DFT results

Hg$_{2}$Ge$_{2}$P$_{3}$Sb (space group C2) was studied in DFT-LDA (remark: doubtful: it includes the strain energy of another functional's geometry), where its ΔE$_{f}$ equals 0.06 eV atom⁻¹.
Experiment gives Na3Sb (hexagonal, P63/mmc) a band gap of 1.1 eV (n-type photocathode). hexagonal Na3Sb (space group P63/mmc) (at 2 GPa) was studied in GW (G0W0@HSE06), where its calculated minimum vertical band gap equals 1.694 eV.
In$_{5}$P$_{4}$Sb (space group R3m) was studied in r2SCAN meta-GGA, where its lowest zone-center optical phonon frequency (negative if imaginary) equals 30.46 cm⁻¹ and its phonon thermal conductivity κ$_{ph}$ in the plane normal to c at 300 K equals 18.52 W/(m K).
Li2PbSe2 (space group P-3m1) was studied in r2SCAN meta-GGA, where its electron effective mass equals 0.27 m_e.
Within GGA-PBEsol, NbAg$_{3}$Se$_{2}$Te$_{2}$ (space group Cmm2) (remark: without LO-TO splitting) is found to have an ω$_{max}$(Γ) of 283 cm⁻¹.
In$_{2}$Ni (space group Fm-3m) (+2% biaxial strain parallel to (001)) was studied in WC (remark: without LO-TO splitting), where its ω$_{max}$(Γ) equals 176 cm⁻¹.
Within DFT-LDA, Y2InC (space group R-3m) is found to have an average Fermi velocity of 2.908 10⁵ m/s.
Within HSE06+D3(BJ), titanium monofluoride (space group R-3m) ((0001) biaxial strain, ε$_{∥}$ = +2%, ε$_{⊥}$ = 0) is found to have an E(ε) − E(0) of 10.16 meV/atom and a mean in-plane normal stress in the tension-positive convention of 6.298 GPa.
Within LDA (VWN), AlGaNAs (space group P3m1) (pressurized to 9 GPa) is found to have a density of states within about 0.2 eV of the Fermi energy of 0.131 states/eV per atom.
Within MACE-MPA-0 (machine-learned potential), Mo$_{3}$W$_{2}$Nb$_{4}$ (space group P-3m1) is found to have a B$_{0}$ of 272 GPa.
AlIn$_{3}$PAs$_{3}$ (space group R3m) was studied in r2SCAN meta-GGA, where its ΔE$_{f}$ equals -0.43 eV atom⁻¹.
TiTaAl2 (space group P2/m) was studied in EAM (force field), where its lowest zone-center optical phonon frequency (negative if imaginary) equals -63.47 cm⁻¹.
Within PET-MAD-S 1.6 (machine-learned potential), CdMgTe$_{2}$ (space group P-4m2) (pressurized to 0.5 GPa) is found to have a volume per atom of 33.9 Å³/atom.
Within HSE06 hybrid DFT, ZnMnLa$_{6}$N$_{2}$ (space group I4/mmm) (+1.2% biaxial strain parallel to (110)) is found to have a density of states within about 0.2 eV of the Fermi energy of 0.563 states/eV per atom, a spin polarization near the Fermi level of -33.21 % and a largest on-site spin moment of 4.861 Bohr magnetons.
Sn$_{2}$VTiO$_{8}$ (space group Immm) was studied in PBEsol+U, where its net spin moment equals 0.08 Bohr magnetons per atom.
Within GGA-PBEsol, Sc2Y (space group I4/mmm) is found to have a 300 K lattice-scattering resistivity in the basal plane of 44.35 micro-ohm cm, a phonon-limited resistivity along the c axis at 300 K of 71.87 micro-ohm cm, an electron-phonon coupling parameter of 0.556 and an electronic mean free path at T = 300 K of 2.290 nm.
CuPt$_{5}$ (space group P4/mmm) (in the unit cell of Au$_{5}$Cu) was studied in GGA-PBEsol, where its 300 K lattice-scattering resistivity in the basal plane equals 20.56 micro-ohm cm, its phonon-limited resistivity along the c axis at 300 K equals 27.61 micro-ohm cm, its electron-phonon coupling parameter equals 0.532 and its electronic mean free path at T = 300 K equals 4.414 nm.
In the lab, BP (F-43m) shows a volume of 11.77 Å³/atom (diffraction). Within GGA-PBEsol, c-boron phosphide is found to have a volume per atom of 11.6 Å³/atom.
HgK$_{2}$SiSe$_{4}$ (space group I-42m) was studied in r2SCAN meta-GGA, where its lowest zone-center optical phonon frequency (negative if imaginary) equals 33.96 cm⁻¹.
B33 NiTi (space group Cmcm) (-1% biaxial strain in the (001) plane) was studied in TM, where its density of states within about 0.2 eV of the Fermi energy equals 0.663 states/eV per atom and its average Fermi velocity equals 2.130 10⁵ m/s.
HgBeMg$_{2}$Te$_{4}$ (space group P-42m) was studied in HSE06 hybrid DFT, where its v$_{L}$ (polycrystal) equals 3.603 km s⁻¹, its transverse wave speed c$_{T}$ in a polycrystalline solid equals 1.879 km s⁻¹ and its θ$_{D}$ from the mean sound velocity equals 199.6 K.
PdSeO4 (space group C2/c) (+3.6% uniaxial strain along [100]) was studied in GGA-PBEsol, where its average transverse strain equals -2.136 %.
Au$_{2}$MgF$_{8}$ (space group C2/m) was studied in optB88-vdW, where its lowest zone-center optical phonon frequency (negative if imaginary) equals 33.97 cm⁻¹.
Pb2HfTiO6 (space group Imm2) (at 12 GPa) was studied in HISS+SOC, where its lowest zone-center optical phonon frequency (negative if imaginary) equals 57.36 cm⁻¹.